| compound | space group | system | theory | valence band maximum below the vacuum level [eV] | measured |
|---|---|---|---|---|---|
| (010)-oriented orthorhombic sodium copper oxide NaCu3O2 surface | #72 | - | r²SCAN | 4.6 | - |
| (010)-oriented orthorhombic yttrium tin sulfide Y2SnS5 surface | #44 | - | r²SCAN | 6.9 | - |
| (001)-oriented tetragonal CdGa6As4Se4 surface | #111 | - | r2SCAN+rVV10 | 4.9 | - |
| (11-26)-oriented rhombohedral Na6LiSc14As7S14 surface | #148 | - | r2SCAN+rVV10 | 4.4 | - |
| Zn2Ni3O8 | C2/m | (100) surface, no spin | r2SCAN+U | 6.9 | - |
| (10-14)-oriented rhombohedral GeSi3 surface | #166 | - | r²SCAN | 4.9 | - |
| (100)-oriented tetragonal aluminum phosphide AlP surface | #136 | - | r2SCAN+rVV10 | 6.0 | - |
| (201)-oriented monoclinic lead scandium telluride PbSc3Te6 surface | #12 | - | r²SCAN | 5.4 | - |
| (001)-oriented orthorhombic Pd2Se2S surface | #59 | - | r2SCAN+rVV10 | 4.9 | - |
| (110)-oriented orthorhombic ZnSiS3 surface | #20 | - | r2SCAN+rVV10 | 6.6 | - |
| tetragonal Na4AuBi intermetallic | #141 | (112) facet | r²SCAN | 3.2 | - |
| WS2 | P63/mmc | (0001) surface | r2SCAN+rVV10 | 5.5 | WS2 (R3m): ionisation energy = 5.74 eV (film, 1 layer) |